Formula  Space group  Case  Functional  Remark  Result  experiment
Mg2Zn3O5  I-4m2  at 6 GPa  HSE  -  calculated VBM–CBM gap 3.2 eV  Zn0.6Mg0.4O (alloy, wurtzite, P63mc): optical gap 4.35 eV (film, 298 K, direct-gap plot, excitonic edge, barrier layer, optical transmittance)
BeCd3S2Te2  Fmm2  -  GGA-PBEsol  without LO-TO splitting  ω_max(Γ) 493 cm-1  -
MgAgInGa  Cm  -  MACE-MPA-0 (machine-learned potential)  -  lowest zone-center optical phonon frequency (negative if imaginary) 79.96 cm-1  -
Nb4AlSiC2  P-6m2  -  LDA  -  N(E) within ~0.2 eV of EF 0.348 states/eV per atom  -
Zr6CoIn2  P-62m  -  HSE  without LO-TO splitting  ω_max(Γ) 208 cm-1  -
ordered Cd0.75Zn0.25Te0.5S0.5  Pmm2  -  HSE  -  mean Te–neighbor distance (4 nearest neighbors) 2.759 Å  -
gallium niobate  I-4  -  HSE06+BSE  -  EB of the lowest-lying direct exciton 2.567 eV; lowest dipole-allowed exciton energy 4.235 eV; index of refraction at 589 nm (excitons included) 1.715  -
ZrNiCuAl  F-43m  -  SCAN  doubtful: it includes the strain energy of another functional's geometry  E_form -0.6 eV atom⁻¹  -
Cu3Au-type TaIr3  -  -  r²SCAN  -  cell length a 3.898 Å; ρ 21.24 g/cm^3; mean distance to the closest neighbouring atom 2.756 Å  a = 3.889 Å (diffraction), density 20.6 g/cm³ (approximate)
YTi2AlC  P4/mmm  -  r²SCAN  -  N(E) within ~0.4 eV of EF 0.723 states/eV per atom  -
Nb5Ru  P4/mmm  -  OFR2  -  E_form -0.1 eV atom⁻¹  -
WC-type HfS  P-6m2  -1.2% biaxial strain in the (11-20) plane  MS2  -  N(E) within ~0.2 eV of EF 0.061 states/eV per atom; strain energy 5.073 meV per atom; average in-plane stress (σxx + σyy)/2 (tensile > 0) -3.756 GPa  -
ordered AlP0.75As0.25  R3m  external pressure of 8 GPa  r²SCAN  -  calculated smallest direct gap 2.505 eV  -
BaHfRhP2  F222  -  SevenNet-l3i5 (machine-learned potential)  -  volume per atom 22 Å^3/atom  -
Ruddlesden-Popper barium orthostannate  -  -  GW (G₀W₀@HSE06)  -  calculated smallest direct gap 5.339 eV  -
SrPb4Se2S3  Immm  -  GGA-PBEsol  doubtful  me* 0.22 mₑ  -